Simulation summary

the RPA on the volume (on PBEsol's orbitals) run on AgGa2S3I (space group No. 8) finished: equilibrium volume V0 within the random phase approximation (RPA) = 24.23 Å3/atom
r2SCAN run on Y4Rh4Si7 (space group No. 63) finished: V/N = 17.7 Å3/atom
r²SCAN+U run on MnGa4O8 (space group No. 12) (remark: the magnetic order is undecided) finished: magnetization M = 0.23 μB/atom
HSE06 run on Tl2CdSnTe4 (space group No. 121) finished: calculated VBM–CBM gap = 0.76 eV
r²SCAN+rVV10 run on titanium tetrafluoride (space group No. 11), spin-unpolarized finished: enthalpy of formation = -3.64 eV atom⁻¹; vs experiment: TiF4 (Pnma): formation enthalpy -1649.3 kJ/mol (298.15 K)
r2SCAN run on LaRh6In4 (space group No. 187) finished: V/N = 18.6 Å3/atom
r2SCAN run on K3Rh5Te10 (space group No. 8) finished: V/N = 30.9 Å3/atom
PBE run on Li4(PO4)Br (space group No. 129) finished: magnetization M = 0.00 μB/atom
HSE06 run on calcium monocarboaluminate (Ca4Al2(CO3)(OH)12·5H2O) finished: calculated VBM–CBM gap = 6.50 eV
r²SCAN+rVV10 run on TaMoS (space group No. 129) finished: magnetization M = 0.00 μB/atom
r2SCAN run on Au2InBi (space group P-6m2) finished: V/N = 24.1 Å3/atom
r²SCAN+U run on Pt2CrO6 (space group No. 6) finished: density ρ = 9.58 g/cm^3, energy relative to competing phases = 18 meV atom⁻¹, N(EF) = 0.26 per eV per atom
PBE run on La3Ti4O12 (space group No. 38) finished: modulus of elasticity in shear = 83 GPa, Young's modulus = 213 GPa
DD-r²SCANH run on potassium sulfate (space group No. 186) finished: DD-r²SCANH Eg(min. direct) − Eg(fundamental) = 0.05 eV
HSE06 run on silica (space group No. 152) finished: calculated VBM–CBM gap = 7.62 eV; vs experiment: SiO2 (phase not stated): band gap 8.8 eV (approximate value)
r2SCAN run on Y2Os3Al (space group P63/mmc) finished: magnetization M = 0.20 μB/atom
r2SCAN run on C15 HfFe2 (space group No. 227) finished: density ρ = 11.09 g/cm^3, cohesive energy per atom = 5.49 eV atom⁻¹, N(EF) = 0.469 per eV per atom
r2SCAN run on Ti2O(PO4)2 (space group I4/m) finished: V/N = 17.5 Å3/atom; vs experiment: Ti2O(PO4)2 (P-1): volume 14.88 Å³/atom (diffraction)
r²SCAN+U+rVV10 run on CuTiCl6 (space group No. 2) finished: V/N = 23.5 Å3/atom
r2SCAN run on LaTaOs4Ge3 (space group No. 107) finished: V/N = 17.1 Å3/atom
HSE06 run on CuCoO2(OH)2 (space group No. 6) finished: HSE06 band gap = 2.07 eV
HSE06 run on BaGeWN4 (space group I-4) finished: calculated VBM–CBM gap = 3.63 eV
a test of r²SCAN+U+rVV10's magnetic order (no splitting calculated) run on FeCrCl4 (space group No. 18) finished: HSE06-calculated average altermagnetic (AM) splitting of opposite-spin bands = 0.000 eV
HSE06 run on Cs2HgSn (space group No. 5) finished: calculated VBM–CBM gap = 0.85 eV
HSEsol run on RbTaTe3 (space group No. 194) finished: magnetization M = 0.00 μB/atom
r²SCAN+rVV10 run on YIn3Cl6 (space group No. 14) finished: magnetization M = 0.00 μB/atom
r2SCAN run on RuO(PO4) (space group No. 85) finished: V/N = 10.6 Å3/atom
PBE run on Ta2NbB6 (space group No. 191) finished: density ρ = 10.37 g/cm^3, energy relative to competing phases = -2 meV atom⁻¹, cohesive energy per atom = 7.43 eV atom⁻¹, N(EF) = 0.33 per eV per atom
r2SCAN run on CdSb2O6 (space group No. 162) finished: density ρ = 6.49 g/cm^3, energy relative to competing phases = -47 meV atom⁻¹, cohesive energy per atom = 4.12 eV atom⁻¹
r²SCANh run on Mg2SnP2Te (space group No. 36) finished: calculated VBM–CBM gap = 1.21 eV
PBE run on BeSO4·H2O (space group Cc) finished: magnetization M = 0.00 μB/atom
r2SCAN run on hcp platinum hydride finished: density ρ = 18.01 g/cm^3, energy relative to competing phases = 280 meV atom⁻¹, cohesive energy per atom = 3.73 eV atom⁻¹, N(EF) = 0.24 per eV per atom